Calculated properties

LaCuOS (P4/nmm, no. 129), +1.5% uniaxial strain along [110]
functional: PBEsol
theoretical E$_g$: 1.54 eV
lab value: unstrained LaCuOS (P4/nmm): band gap = 3.1 eV